DFT results

CuAl₂O₄ (copper aluminate) in I4₁/amd, tetragonal by r²SCAN+U => volume 9.3 Å³ per atom; vs measured: CuAl2O4 (Fd-3m): volume = 9.40 Å³/atom (diffraction)
HfSe₃ (hafnium triselenide) in P2₁/m, monoclinic, (102) facet by r²SCAN+rVV10 => surface energy 0.31 J/m²
Cu8Al3 in C2/m by r²SCAN+rVV10 => shear modulus 47 GPa, Young's modulus 129 GPa
Cu₁₆Al₁₅SbSe₁₆S₁₆ in C2, monoclinic by r²SCANh => magnetic moment 0.00 μB per atom